Simulation summary

Q: What does PET-OMat-S (machine-learned potential) give for monoclinic C3Ti2Zr2 in C2/m, monoclinic?
A: The volume is 13 Å³/atom.

Task: estimate the r²SCAN result for orthorhombic Bi2CaSrZn in Cmc21, orthorhombic.
Answer: volume 32 Å³/atom

Q: What does r²SCAN give for tetragonal At2Cs2ORb2 in I4/mmm, tetragonal?
A: The volume is 45 Å³/atom.

Q: What does GGA-PBEsol give for orthorhombic Al4BaS8Sr in C222, orthorhombic?
A: The volume is 24 Å³/atom.

In the lab, Mn3Si (Fm-3m) shows a volume of 11.71 Å³/atom (diffraction).
Task: estimate the GGA-PBEsol result for cubic Mn3Si in Fm-3m, cubic (remark: doubtful).
Answer: volume 11 Å³/atom

Q: What does PET-OMat-S (machine-learned potential) give for trigonal BiGeLiTe3 in P3m1, trigonal?
A: The volume is 29 Å³/atom.

Task: estimate the SevenNet-0 (machine-learned potential) result for hexagonal Al3Cu2IrY3 in P-62m, hexagonal.
Answer: volume 19 Å³/atom

Q: What does GGA-PBEsol give for orthorhombic C4GdY in Cmmm, orthorhombic?
A: The volume is 14 Å³/atom.

Task: estimate the PET-OMat-S (machine-learned potential) result for monoclinic Fe6Sn in C2/m, monoclinic.
Answer: volume 13 Å³/atom

Q: What does WC give for tetragonal As4CdIn2Si in I-42m, tetragonal?
A: The volume is 26 Å³/atom.

Q: What does r²SCAN give for Ru5Co in R32?
A: The volume is 13 Å³/atom.

Q: What does GGA-PBEsol give for orthorhombic As3PZn2 in Cmc21, orthorhombic?
A: The volume is 21 Å³/atom.